Crystal; Symmetry; Functional; Result; experiment
Cu2ZnGeSe4; I-4; HSE06; calculated direct band gap 1.09 eV; band gap = 1.38 eV (powder, diffuse reflectance)
CaC2; Immm; HSE06; calculated direct band gap 3.78 eV; -
I-phase Cu2MoS4; -; HSE06; calculated direct band gap 2.25 eV; -
K2ZnGeO4; I-4; r2SCANh; "calculated direct band gap 4.48 eV; volumetric mass density 3.86 g/cm3; decomposition energy (negative if stable) -25 meV atom⁻¹"; -